## spinel cadmium selenochromite (No. 227)
PBE+D3 results
remark: D3 may have made this false
bulk modulus B: 75 GPa
measured: bulk modulus = 81 GPa (powder, 300 K, synchrotron XRD in helium)

## B2 PdAl
PET-OMat (a learned potential that was trained on PBE), at its own relaxed structure and not DFT's results
E_form: -0.87 eV/atom
measured: PdAl (phase not stated): formation enthalpy = -180 kJ/mol, or -0.95 eV/atom

## Ba1 Mn2 Sb2 (No. 139)
RPBE results
theoretical band gap: 0.31 eV
measured: band gap = 0.41 eV (tetragonal ThCr2Si2-type, four-probe electrical resistivity)

## perovskite KMgF3 (Pm-3m)
rVV10 results
cell parameter a: 4.014 Å
measured: a = 4 Å (perovskite)

## akermanite dicalcium magnesium disilicate
PBEsol results
volume per atom: 12.7 Å3/atom
measured: volume = 12.81 Å³/atom (300 K, diffraction)

## samarium monoaluminate (No. 62)
r2SCAN+D4 results
volume per atom: 10.4 Å3/atom
measured: volume = 10.46 Å³/atom (diffraction)

## CrF2 (P21/c)
HSEsol results
E_form: -2.78 eV/atom
measured: formation enthalpy = -181 kcal/mol (single crystal, 298 K)

## Heusler Co2TiSn (No. 225)
r2SCAN results
magnetization M: 0.50 μ_B/atom
measured: saturation moment per atom = 0.482 μB (at 4.2 or 5 K)